Computed values

Task: estimate the rigid-ion Morse (force field) result for Li8SnO6 in P63cm.
Answer: atomic volume 10.1 Å³ per atom
In the lab, Li8SnO6 (R-3) shows a volume of 8.77 Å³/atom (diffraction).

Task: estimate the PBE result for In7BAs8 in Pmm2, #25.
Answer: atomic volume 27.9 Å³ per atom